When AgInSSe (R3m, No. 160) is calculated with DFT-LDA, the density of states within about 0.2 eV of the Fermi level is 0.272 states/eV per atom and the mean Fermi velocity is 4.094 10⁵ m/s. When Bi substituting for Sn in Mg2SnSe3 (Immm) (1 in 5) is calculated with r2SCAN meta-GGA (remark: doubtful), the computed widest gap near the Fermi level is 0.928 eV. When a neutral missing aluminum atom in Cu3In2AlO6 (P-3m1, No. 164) (relative to the pure elements, supercell of 48 atoms) is calculated with MACE-MPA-0 (machine-learned potential), the formation energy is 7.58 eV. When β-mercuric sulfide is calculated with GGA-PBEsol, the volume is 25.5 Å³ per atom. Experimentally, it has a volume of 25.05 Å³/atom (diffraction). When the MgZn2O3(100) surface (C2, No. 5) (4.8 Å thick film) is calculated with GGA-PBE, the electron affinity is 3.44 eV. We ran GGA-PBE on beryllium-site silicon in antifluorite diberyllium boride (1 out of 32) (remark: doubtful) and found that its substitution energy is -0.94 eV. We ran PBE0@PBE on the SnZnSi2O6(001) surface (C2/c, No. 15) (5.1 Å thick film) and found that its ionization potential is 7.94 eV. We ran DFT-LDA on a sheet of Ti2N2ClBr (Pmm2) (1 layer) (remark: doubtful: it includes the strain energy of another functional's geometry) and found that its formation energy is -1.99 eV per atom. When the Sn2SSe(11-20) surface (R-3m, No. 166) (4.1 Å thick film) is calculated with GGA-PBEsol, the electron affinity is 3.64 eV. We ran r2SCAN+rVV10 on a 2D sheet of β-zirconium nitride chloride (layer count 2) and found that its hole mass (harmonic mean over directions) is 1.425 m_e. We ran PBE0@PBE on the (110) surface of zinc-blende ZnS (F-43m) (5.7 Å film) and found that its electron affinity is 2.93 eV. Experiment gives it an electron affinity of 3.8 eV ((110) face, photoemission ionisation energy minus band gap). We ran MACE-MPA-0 (machine-learned potential) on the TiNbB2(010) surface (Amm2, No. 38) (6.5 Å thick film) and found that its surface energy is 3.12 J/m². We ran GGA-PBE on Yb2SeS (P4/mmm, No. 123) (remark: 4f levels left out) and found that its computed band gap is 2.06 eV. We ran HSE06+D3(BJ)-ATM on the (111) surface of cuprite-type Ag2O (Pn-3m) (10.7 Å film) and found that its ionization potential is 5.42 eV. When the NiAs-type chromium monotelluride(11-20) surface (4.0 Å thick film) is calculated with DFT-LDA, the computed band gap is 0.00 eV. When bulk CrTe (B8_1 (NiAs type), P63/mmc) is measured, the band gap is 0 eV (metallic, no gap). We ran GGA-PBEsol on the TiPdSi2(010) surface (P21/m, No. 11) (3.5 Å thick film) and found that its computed band gap is 0.00 eV. When a sheet of α-GeSe (Pnma) (3 layers) is calculated with rev-vdW-DF2, the electron affinity is 3.84 eV. In the lab, GeSe (Pnma) shows an electron affinity of 4.27 eV (ionisation energy less the band gap). When InGaSe2 (R3m) is calculated with r2SCAN+D3(BJ), the lattice constant a is 3.880 Å, the lattice constant c is 24.75 Å, the density is 5.287 g/cm³, the mean distance to the nearest neighbour is 2.554 Å and the mean spacing of the layers is 8.252 Å. We ran GGA-PBEsol on sulfur-site phosphorus (8-fold site) in KCu4S3 (P4/mmm, No. 123) (1 out of 12) and found that its density of states within about 0.4 eV of the Fermi level is 0.397 states/eV per atom. We ran DFT-LDA on a neutral O vacancy (next to 3 Sn) in Sn3SiO8 (Cmmm) (24-atom cell, from the pure elements) and found that its formation energy is 4.39 eV. When a sheet of AsP (C2) (3 layers) is calculated with PBE+D3, the ionization potential is 4.28 eV. When the TaAsP(100) surface (C2/m, No. 12) (15.9 Å thick film) is calculated with GGA-PBE (remark: doubtful: it includes the strain energy of another functional's geometry), the surface energy is 1.58 J/m². When the cubic gallium(III) nitride(110) surface (11.2 Å thick film) is calculated with GGA-PBE, the surface energy is 1.70 J/m². When a film, in (110) orientation, of InAs (indium(III) arsenide) (~9 Å thick, outermost As replaced by N) is calculated with r2SCAN+D4, the electron affinity is 4.77 eV. When CuSbS2 (copper antimony disulfide) (Pnma, No. 62) is calculated with PET-OMAD-S (machine-learned potential), the formation energy is -0.30 eV per atom. When it is measured, the formation enthalpy is -119 kJ/mol (298 K, EMF). We ran SevenNet-l3i5+D3(BJ) (machine-learned potential) on MgHfTiO5 (C2/m, No. 12) (remark: without LO-TO splitting) and found that its highest zone-center phonon frequency is 752 cm⁻¹. When the Pb5SeTe4(11-20) surface (R-3m, No. 166) (9.0 Å thick film) is calculated with GGA-PBE, the ionization potential is 4.62 eV. We ran GGA-PBE on the (001) surface of galena (lead(II) sulfide) (Fm-3m, No. 225) (14.7 Å thick film) and found that its surface energy is 0.20 J/m². When the (11-20) surface of CdSe (cadmium selenide) (P63/mmc, No. 194) (4.1 Å thick film) is calculated with GGA-PBE, the surface energy is 0.06 J/m². When In4AlGa3P8 (P3m1) is calculated with GGA-PBEsol, the density is 4.319 g/cm³, the mean distance to the nearest neighbour is 2.412 Å, the lattice constant a is 7.988 Å, the lattice constant c is 6.564 Å, the mean distance from Ga to its 4 nearest neighbours is 2.394 Å and the mean distance from Al to its 4 nearest neighbours is 2.378 Å. When Mg3PAs (Cmme, No. 67) is calculated with GGA-PBE, the formation energy is -0.45 eV per atom. We ran GGA-PBEsol on the CoNi(10-10) surface (R-3m, No. 166) (5.6 Å thick film) and found that its mean distance to the nearest neighbour is 2.383 Å, its distance between the film's outermost nuclei is 4.750 Å and its shortest distance between two atoms is 2.336 Å.